Bi4O11P2 (P1, No. 1) by DFT (PBE) → formation enthalpy -1.66 eV/atom
CoCl2 (Fd-3m), transition: Curie by r²SCAN+U fit to orders → Curie-Weiss temperature from energy mapping 26 K; vs expt.: CoCl2 (R-3m): Curie-Weiss temperature 38 K
WBeB2 (Pnma) by DFT (r2SCAN) → volume 8.5 Å^3/atom
CuTi2ScB5 (Cmcm, No. 63) by DFT (r2SCAN) → bulk modulus 203 GPa
VCl2 (Pmmn, No. 59) by r²SCAN+U → formation enthalpy -1.54 eV/atom; vs expt.: VCl2 (P-3m1): formation enthalpy -462 kJ/mol, or -1.6 eV/atom
ordered SrHg0.5Cd0.5 (P4/mmm, No. 123) by DFT (r2SCAN) → formation enthalpy -0.46 eV/atom
NaUO3Br (Cmcm), no spin by DFT (r2SCAN) → formation enthalpy -2.74 eV/atom
NaMn4P3 (P4/mmm) by DFT (r2SCAN) → magnetic moment per atom 0.00 μB/atom
SnAlNi4Mn2 (P4/mmm, No. 123) by DFT (r2SCAN) → max. atomic moment 3.84 Bohr magnetons, μ_0M_s 1.09 T, magnitude of the spin polarisation P at the Fermi energy 29 %, energy advantage of parallel spin alignment over the best alternative arrangement 32 meV per magnetic atom
BiCaO2Br (P2_1/m, No. 11) by r²SCAN+rVV10 → volume 20.7 Å^3/atom
FeNa2F6 (P-31m, No. 162) by r²SCAN+U (remark: the magnetic order is undecided) → max. atomic moment 3.29 Bohr magnetons, μ_0M_s 0.00 T, energy advantage of parallel spin alignment over the best alternative arrangement -1 meV per magnetic atom
HfCdO3 (I4/mcm, No. 140) by r²SCANh → formation enthalpy -2.67 eV/atom
CdRbSb (P4/nmm, No. 129) by r²SCAN+rVV10 → exothermicity of the O2 uptake reaction 5.24 eV per molecule, gravimetric O2 uptake in the first step 5.0 %
CeOF (P4/nmm, No. 129) by DFT (r2SCAN) → magnetic moment per atom 0.33 μB/atom
NaFeCuAs2 (I-4m2) by DFT (r2SCAN) → volume 18.5 Å^3/atom
La5SbSe4 (I4/mmm, No. 139) by r²SCAN+rVV10 → magnetic moment per atom 0.00 μB/atom
TiRuF8 (P21/c) by r²SCAN+U → formation enthalpy -2.73 eV/atom
Bi2CsF7 (P-3m1, No. 164) by hybrid DFT (HSE06) → calculated min. direct gap 6.77 eV
Cr5Cs6S8 (I4mm, No. 107) by DFT (r2SCAN) → max. atomic moment 3.13 Bohr magnetons, μ_0M_s 0.00 T, energy advantage of parallel spin alignment over the best alternative arrangement -328 meV per magnetic atom
VSbO4 (P-421m) by r²SCAN+U → density 5.94 g/cm^3, energy above the convex hull of competing phases -28 meV/atom; vs expt.: VSbO4 (P42/mnm): density 5980 kg/m³
RbCuSe (P63/mmc) by optB86b-vdW → formation enthalpy -0.69 eV/atom
BaCuTeO4 (Cc) by r²SCAN+rVV10 → max. atomic moment 0.57 Bohr magnetons, μ_0M_s 0.00 T, energy advantage of parallel spin alignment over the best alternative arrangement -38 meV per magnetic atom
TlFe2O4 (Fd-3m) by r²SCAN+U → density 7.13 g/cm^3, energy above the convex hull of competing phases 134 meV/atom, total DOS at the Fermi energy 0.27 per eV per atom
NiAsP (P213) by DFT (r2SCAN) → mismatch between the occupied Ni d states and those of Cu 0.12 eV
ordered Hg0.8Cd0.2O (Imm2, No. 44) by DD-r²SCANH with spin-orbit coupling → E_g^dir − E_g (DD-r2SCANH) 0.13 eV
RbNiCl3 (P63/mmc) by r²SCAN+U → max. atomic moment 1.67 Bohr magnetons, μ_0M_s 0.00 T, energy advantage of parallel spin alignment over the best alternative arrangement -5 meV per magnetic atom; vs expt.: ordered moment 1.2 μB (for Ni, neutron diffraction)
CdK2GeO4 (I-4, No. 82) by hybrid DFT (HSE06) → calculated band gap 4.04 eV
Os3WTm2 (P6_3/mmc, No. 194), spin-restricted by DFT (PBE) → density 16.62 g/cm^3, total DOS at the Fermi energy 1.01 per eV per atom
Te (Cmcm) by DFT (PBE) → volume 38.5 Å^3/atom; vs expt.: Te (P3121): volume 33.94 Å³/atom (diffraction)
AlNa3F6 (P2_1/c, No. 14) by r²SCAN+rVV10 → magnetic moment per atom 0.00 μB/atom
Na3Fe3TiO8 (P2/m) by r²SCAN+U → volume 11.3 Å^3/atom
cubic vacancy-ordered double perovskite Rb2TeI6 by r²SCAN+rVV10 → density 4.54 g/cm^3, energy above the convex hull of competing phases 11 meV/atom, cohesion energy 2.31 eV/atom